Computed values

crystal; symmetry; system; observed; theory; remark; result
ScW; No. 123; -; -; r2SCAN meta-GGA; -; "largest atomic moment 1.34 μB; magnetisation 0.00 T; size of the spin polarisation at Fermi level 0.00 %; lead of parallel spins over the best other order -80 meV per magnetic atom"
Hf2NbO6; P21/c; -; -; r2SCAN meta-GGA; -; theoretical band gap 0.74 eV
LiCN; No. 63; -; LiCN (Pnma): density = 1.075 g/cm³ (298 K); r2SCAN meta-GGA; -; "density 2.26 g/cm³; energy above competing phases 432 meV/atom; cohesive energy 4.87 eV/atom; states at Fermi level 0.15 per eV per atom"
CaTiRhAgBi3; No. 156; -; -; r2SCAN meta-GGA; the magnetic order is undecided; net moment 0.00 μB per atom
Cu4IrO4; Immm; -; -; r2SCAN meta-GGA; -; "density 7.67 g/cm³; energy above competing phases 130 meV/atom; cohesive energy 4.34 eV/atom; states at Fermi level 0.28 per eV per atom"
Mn2Co3Ga; No. 194; -; -; r2SCAN meta-GGA; -; "density 7.71 g/cm³; energy above competing phases 28 meV/atom; cohesive energy 4.10 eV/atom; states at Fermi level 0.35 per eV per atom"
Ra2Ba4Au3Sb3(0001) surface; No. 164; -; -; r²SCAN+rVV10; may be polar; surface energy 0.65 J/m²
YBiIn2O6; No. 157; -; -; r²SCAN+rVV10; -; volume 14.4 Å³ per atom
SbO2; No. 8; nonmagnetic calculation; SbO2 (Pna21): volume = 12.83 Å³/atom (diffraction); r2SCAN meta-GGA; -; volume 16.5 Å³ per atom
Mn3Fe9O16; No. 6; -; -; r²SCAN+U; -; "shear modulus 65 GPa; Young's modulus 173 GPa"
Co2CuGe2; No. 51; -; -; r2SCAN meta-GGA; -; "largest atomic moment 0.76 μB; magnetisation 0.16 T; size of the spin polarisation at Fermi level 0.00 %; lead of parallel spins over the best other order 8.2 meV per magnetic atom"
NaTi2Ge2NOF18; No. 4; -; -; HSE06 hybrid DFT; -; theoretical band gap 5.64 eV
MoSe4; No. 123; -; -; r²SCAN+rVV10; -; volume 21.6 Å³ per atom
ScIn4N5; No. 26; -; -; r2SCAN meta-GGA; -; net moment 0.00 μB per atom
CoNi2; Pnma; -; -; r2SCAN meta-GGA; -; "density 9.23 g/cm³; energy above competing phases 15 meV/atom; cohesive energy 4.67 eV/atom; states at Fermi level 0.89 per eV per atom"
ZnPtO2; P42/m; -; -; r2SCAN meta-GGA; -; volume 12.4 Å³ per atom
CoPdGa2; No. 225; -; -; r2SCAN meta-GGA; -; net moment 0.00 μB per atom
NiPd5P(101) surface; No. 123; -; -; r2SCAN meta-GGA; -; surface energy 1.54 J/m²
K2Ti5Se8; No. 6; -; -; r2SCAN meta-GGA; -; net moment 0.08 μB per atom
AlHTe; No. 14; -; -; r²SCAN+rVV10; -; theoretical least direct gap 1.93 eV
Sc2Fe3Ge2Si3; No. 128; double counting: fixed, kelvin: 600; -; PBEsol+DMFT at 600 K with a fixed double counting, paramagnetic; -; "paramagnet's gap by DMFT 0.0 eV; mass enhancement by DMFT 1.30; electronic heat capacity coefficient γ by DMFT, per formula unit 14.1 mJ/(mol K²); paramagnet's largest lasting local moment along one axis by DMFT 0.23 μB; largest instantaneous local moment along one axis by DMFT 1.68 μB"
Lu6HgSnO12; No. 146; -; -; HSE06 hybrid DFT; -; net moment 0.00 μB per atom
CoThCl6; P21/c; -; -; r²SCAN+U+rVV10; -; "density 4.06 g/cm³; energy above competing phases 40 meV/atom"
BeAl2Ge2As4; No. 5; -; -; r²SCAN+rVV10; -; theoretical least direct gap 0.74 eV
InGaV2O6; No. 33; -; -; r²SCAN+U; -; "density 5.64 g/cm³; energy above competing phases 18 meV/atom"
Zr4O; Cmce; (131) surface; -; r2SCAN meta-GGA; -; work function 3.43 eV
PtIn2Te5; No. 186; -; -; r²SCAN+rVV10; -; net moment 0.00 μB per atom
Mg5B4; No. 191; -; -; r2SCAN meta-GGA; -; volume 14.4 Å³ per atom
ZnNbN; Pmm2; -; -; r2SCAN meta-GGA; -; volume 12.4 Å³ per atom
CdSnSb2; No. 156; -; -; r²SCAN+rVV10; -; "density 5.69 g/cm³; energy above competing phases 66 meV/atom; cohesive energy 2.58 eV/atom; states at Fermi level 0.22 per eV per atom"
NiCoGeO4; No. 74; -; -; r²SCAN+U; -; volume 10.2 Å³ per atom
Li2Ca2NdYF12; No. 7; -; -; r²SCAN0; -; volume 11.6 Å³ per atom